First-principles data

O3-NaCoO2 (R-3m), +2% biaxial strain in the (0001) plane; DFT (PBEsol); lattice parameter along the a axis: 2.948 Å; c: 15.24 Å; calculated density: 4.945 g/cm3; mean distance to the closest neighbouring atom: 2.042 Å; shortest bond length from O to its first coordination sphere: 1.944 Å; distance from oxygen to the furthest atom in its first coordination sphere: 1.944 Å [experimental value: unstrained NaCoO2 (O3 three-layer trigonal, R-3m): a = 2.889, c = 15.609 Å (single crystal, hexagonal setting, single-crystal diffraction)]
HfO2 (Pca21); r2SCAN meta-GGA; lattice parameter along the a axis: 5.247 Å; lattice constant b: 5.030 Å; c: 5.059 Å; calculated density: 10.47 g/cm3; mean distance to the closest neighbouring atom: 2.060 Å; shortest bond length from Hf to its first coordination sphere: 2.032 Å [experimental value: HfO2 (tetragonal, P42/nmc): density = 10.1 g/cm³]
Sr3CuAg2As3 (R32); r2SCAN meta-GGA; lattice parameter along the a axis: 7.617 Å; c: 13.10 Å; calculated density: 5.805 g/cm3; mean distance to the closest neighbouring atom: 2.744 Å; shortest bond length from Ag to its first coordination sphere: 2.608 Å; distance from silver to the furthest atom in its first coordination sphere: 2.608 Å
ordered LiMg₀.₅Zn₀.₅H₃ (R3, no. 146); r2SCAN meta-GGA; lattice parameter along the a axis: 4.850 Å; c: 13.04 Å; calculated density: 2.056 g/cm3; mean distance to the closest neighbouring atom: 1.853 Å; shortest bond length from Li to its first coordination sphere: 1.904 Å; distance from lithium to the furthest atom in its first coordination sphere: 2.065 Å
Ge2BiSbSe5 (Cm); r2SCAN meta-GGA; lattice parameter along the a axis: 12.87 Å; lattice constant b: 5.759 Å; c: 9.090 Å; calculated density: 5.828 g/cm3; mean distance to the closest neighbouring atom: 2.610 Å; lattice angle β of the conventional cell: 132.6 °
BaMgCu₂ (C2/m, no. 12); r2SCAN meta-GGA; lattice parameter along the a axis: 7.861 Å; lattice constant b: 4.541 Å; c: 6.143 Å; calculated density: 4.826 g/cm3; mean distance to the closest neighbouring atom: 2.763 Å; average nearest-neighbor distance around Mg (CN = 6): 2.643 Å
Al₂NP (R3m, no. 160), -2.4% biaxial strain parallel to (0001); r²SCAN+D3(BJ); lattice parameter along the a axis: 3.360 Å; c: 17.49 Å; calculated density: 2.883 g/cm3; mean distance to the closest neighbouring atom: 2.003 Å; shortest bond length from P to its first coordination sphere: 2.219 Å; distance from phosphorus to the furthest atom in its first coordination sphere: 2.324 Å
HgScAu₂Si₂ (P-6m2, no. 187); r2SCAN meta-GGA; lattice parameter along the a axis: 4.227 Å; c: 7.161 Å; calculated density: 10.43 g/cm3; mean distance to the closest neighbouring atom: 2.630 Å; shortest bond length from Si to its first coordination sphere: 2.513 Å; distance from silicon to the furthest atom in its first coordination sphere: 2.762 Å
kusachiite (Bi₂CuO₄); r2SCAN meta-GGA (remark: not the ground state); lattice parameter along the a axis: 8.496 Å; c: 5.848 Å; calculated density: 8.583 g/cm3; mean distance to the closest neighbouring atom: 1.996 Å [experimental value: a = 8.499, c = 5.797 Å (2 K, diffraction), density = 8.56 g/cm³]
GaAl₂NP₂ (P3m1, no. 156), -1% biaxial strain parallel to (0001); HSE06 hybrid DFT; lattice parameter along the a axis: 3.564 Å; calculated density: 3.330 g/cm3; mean distance to the closest neighbouring atom: 2.141 Å; shortest bond length from Ga to its first coordination sphere: 1.967 Å; distance from gallium to the furthest atom in its first coordination sphere: 1.967 Å
TiRu₂Pt₂Al₃ (P4mm, no. 99); r2SCAN meta-GGA; lattice parameter along the a axis: 3.095 Å; c: 11.77 Å; calculated density: 10.62 g/cm3; mean distance to the closest neighbouring atom: 2.592 Å
Na₄RaP₂ (R-3m, no. 166); HSE06 hybrid DFT; lattice parameter along the a axis: 4.910 Å; c: 26.31 Å; calculated density: 3.446 g/cm3; mean distance to the closest neighbouring atom: 2.974 Å; shortest bond length from Ra to its first coordination sphere: 3.577 Å; distance from radium to the furthest atom in its first coordination sphere: 3.695 Å
MgHfIrAl (F-43m, no. 216); HSE06 hybrid DFT; lattice parameter along the a axis: 6.369 Å; calculated density: 10.85 g/cm3; mean distance to the closest neighbouring atom: 2.758 Å
WCo₃Al₂ (P4/mmm, no. 123), -0.75% biaxial strain parallel to (001); r2SCAN meta-GGA; lattice parameter along the a axis: 2.720 Å; c: 9.428 Å; calculated density: 9.871 g/cm3; mean distance to the closest neighbouring atom: 2.453 Å; shortest bond length from Co to its first coordination sphere: 2.417 Å; distance from cobalt to the furthest atom in its first coordination sphere: 2.945 Å
TlInCl₃ (R3, no. 146), -0.75% biaxial strain parallel to (0001); DFT (PBEsol); lattice parameter along the a axis: 7.495 Å; c: 19.19 Å; calculated density: 4.543 g/cm3; mean distance to the closest neighbouring atom: 2.706 Å; shortest bond length from Cl to its first coordination sphere: 2.517 Å; distance from chlorine to the furthest atom in its first coordination sphere: 2.556 Å
Ag2B2TeS2Se (C2), +3.6% biaxial strain in the (001) plane; r2SCAN meta-GGA; lattice parameter along the a axis: 10.66 Å; lattice constant b: 5.666 Å; c: 6.020 Å; calculated density: 5.495 g/cm3; mean distance to the closest neighbouring atom: 2.191 Å; shortest bond length from S to its first coordination sphere: 1.948 Å
rock-salt LiBr (Fm-3m); DFT (PBEsol); lattice parameter along the a axis: 5.410 Å; calculated density: 3.643 g/cm3; mean distance to the closest neighbouring atom: 2.705 Å; average nearest-neighbor distance around Li (CN = 6): 2.705 Å [experimental value: a = 5.501 Å (NaCl structure, 299 K), density = 3.464 g/cm³ (NaCl structure)]
InO (I4/mmm), -1% biaxial strain in the (001) plane; r2SCAN meta-GGA; lattice parameter along the a axis: 3.884 Å; c: 9.577 Å; calculated density: 6.015 g/cm3; mean distance to the closest neighbouring atom: 2.189 Å; shortest bond length from O to its first coordination sphere: 2.189 Å; distance from oxygen to the furthest atom in its first coordination sphere: 2.189 Å
LaAlTe₂ (Pm, no. 6), [001] axis strained uniaxially by -3.6%; HSE06 hybrid DFT; lattice parameter along the a axis: 4.489 Å; lattice constant b: 4.452 Å; c: 6.093 Å; calculated density: 6.092 g/cm3; mean distance to the closest neighbouring atom: 2.838 Å; shortest bond length from Al to its first coordination sphere: 2.646 Å
BaMg₂As₂O₈ (R-3, no. 148); r2SCAN meta-GGA; lattice parameter along the a axis: 5.004 Å; c: 23.41 Å; calculated density: 4.551 g/cm3; mean distance to the closest neighbouring atom: 1.840 Å
InGa₃NAs₃ (Pm, no. 6); r2SCAN meta-GGA; lattice parameter along the a axis: 5.426 Å; lattice constant b: 3.861 Å; c: 7.875 Å; calculated density: 5.664 g/cm3; mean distance to the closest neighbouring atom: 2.243 Å; lattice angle β of the conventional cell: 90.44 °
Na3Sr3AsSb2 (P-62m); r2SCAN meta-GGA; lattice parameter along the a axis: 8.139 Å; c: 4.777 Å; calculated density: 3.940 g/cm3; mean distance to the closest neighbouring atom: 3.159 Å; shortest bond length from Na to its first coordination sphere: 3.054 Å; distance from sodium to the furthest atom in its first coordination sphere: 3.805 Å
In2SeCl4 (I4/mmm); HSE06 hybrid DFT; lattice parameter along the a axis: 7.311 Å; c: 8.536 Å; calculated density: 3.279 g/cm3; mean distance to the closest neighbouring atom: 2.705 Å; average distance from Cl to the nearest atom: 2.445 Å
Y₃In₃ZrTe₈ (R-3m, no. 166); r2SCAN meta-GGA; lattice parameter along the a axis: 8.663 Å; c: 24.17 Å; calculated density: 5.464 g/cm3; mean distance to the closest neighbouring atom: 3.077 Å